Simulation summary

compound; symmetry; case; expt.; method; remark; result
rhombohedral InGaAl2O6; R3; ordering with R3 symmetry, 62% of pairs unlike; -; BLYP+D3; doubtful: it includes the strain energy of another functional's geometry; formation energy -2.51 eV per atom
MnHfO3; R3c; +0.75% biaxial strain in the (0001) plane; -; DFT (PBE); doubtful; hole mass (harmonic mean over directions) 6.475 m_e
2H-CuAlO2; P63/mmc; -; CuAlO2 (delafossite, R-3m): highest zone-centre phonon = 767 cm⁻¹ (powder, Raman spectroscopy); PET-MAD-S 1.6 (machine-learned potential); without LO-TO splitting; highest zone-center phonon 831 cm⁻¹
GaIn2Sb3; P3m1; -; -; PET-OMat-S (machine-learned potential); -; formation energy -0.10 eV per atom
rhombohedral Ba2Hf7Se16; R-3; -; -; DFT (r2SCAN); doubtful: it includes the strain energy of another functional's geometry; formation energy -1.57 eV per atom
orthorhombic NiCdO4; Amm2; at a pressure of 15 GPa; -; PBE+D3(BJ); -; "density of states within about 0.2 eV of the Fermi level 0.460 states/eV per atom; spin polarisation near the Fermi level -15.77 %; largest spin moment on one atom 0.130 μB"
rhombohedral GaS; R-3m; (0001) biaxial strain, ε = -1.2%; -; PBE+D3(BJ); -; lowest optical phonon at the zone centre (negative if imaginary) 70.32 cm⁻¹
γ-TaNO; -; under +1.5% shear between [001] and [010]; -; PET-MAD-S 1.6 (machine-learned potential); -; "energy relative to the unstrained cell 0.498 meV/atom; shear stress 0.830 GPa"
trigonal LaAlO3; P3m1; at the lattice parameters of GdAlO3; -; SevenNet-0+D3(BJ) (machine-learned potential); without LO-TO splitting; highest zone-center phonon 698 cm⁻¹
In3AlAs2Bi2; Cm; -; -; DFT (PBE); -; volume 32.5 Å³ per atom
ZrGe2N4; R3m; -; -; DFT (PBEsol); doubtful; lattice constant c 15.13 Å
TaMo2Si6; C222; -; -; optB88-vdW; -; density of states within about 0.2 eV of the Fermi level 0.304 states/eV per atom
tetragonal Fe8Co7Ni; P4/mmm; (001) biaxial strain, ε = +1%; -; DFT (PBE); -; magnetic moment 2.24 μB per atom
hexagonal MnPtIn; P63/mmc; -; -; PET-OMat-S (machine-learned potential); without LO-TO splitting; highest zone-center phonon 195 cm⁻¹
orthorhombic ordered W0.5Mo0.5Se2; Pmmn; [010] axis strained uniaxially by +1%; -; PBE+D3(BJ); -; "longest distance from Mo to its first shell of neighbours 2.533 Å; mean transverse strain -0.051 %"
orthorhombic RbYCdN2; Ima2; -; -; PET-MAD-S 1.6 (machine-learned potential); -; volume 24.5 Å³ per atom
pyrite-type SiP2; Pa-3; -; -; rSCAN; -; formation energy -0.14 eV per atom
rhombohedral Sc2PbSnO6; R-3; -; -; SevenNet-l3i5 (machine-learned potential); -; "shear modulus (Hill average) 54.11 GPa; Young's modulus (Hill average) 140.2 GPa; elastic constant C11 204.6 GPa; elastic constant C12 89.02 GPa; elastic constant C13 62.94 GPa; elastic constant C33 192.1 GPa"
CuPt-ordered InGaP2; R3m; -1.5% biaxial strain in the (0001) plane; unstrained InGaP2 (CuPt-ordered, R3m): band gap = 1.8 eV (298 K, approximate, spontaneously ordered sample); PBE+D3(BJ); -; calculated band gap 0.69 eV
orthorhombic Ba2SrTi3O9; Amm2; -; -; SevenNet-l3i5 (machine-learned potential); -; volume 13.1 Å³ per atom
B1 ZnO; -; under +4.5% shear between [110] and [001]; -; CHGNet 0.3.0 (machine-learned potential); -; "energy relative to the unstrained cell 4.412 meV/atom; shear stress 3.272 GPa"
tetragonal CaSnGe2; P4/mmm; -; -; AM05; -; density of states within about 0.2 eV of the Fermi level 0.420 states/eV per atom
orthorhombic HfZrGe2O8; C222; -; -; DFT (r2SCAN); -; electron effective mass 0.55 electron masses
rhombohedral ordered Al0.5Ga1.5O3; R3; (10-10) biaxial strain, ε = +0.8%; -; DFT (PBEsol); -; "energy relative to the unstrained cell 1.325 meV/atom; mean in-plane stress, positive in tension 3.089 GPa"